Calculated properties

Compound & Space group & System & Theory & Result & experimental value \\
\hline
Hg2SiTe4 & I-4, no. 82 & B_Si, site fraction 1/5 & DFT (r2SCAN) & lattice constant a 6.098 Å; lattice constant c 12.15 Å; mean distance from the doped site to its 4 nearest neighbours 2.294 Å; change in volume per atom -2.325 % & - \\
Zr6Ti12O & R-3m, no. 166 & V_Ti^0 (13-fold site), relative to the pure elements, supercell of 38 atoms & DFT (r2SCAN) & formation energy 2.24 eV & - \\
CaSnO3 & Cmcm & (110) surface, 9.0 Å film & DFT (PBEsol) & ionization potential 5.75 eV & CaSnO3 (Pnma): ionisation energy = 8.207 eV (film, 17 nm, in situ UPS) \\
CdAlSbS & R3m, no. 160 & (11-20) face, t_film = 8.5 Å & hybrid DFT (HSE06) & ionization potential 5.71 eV & - \\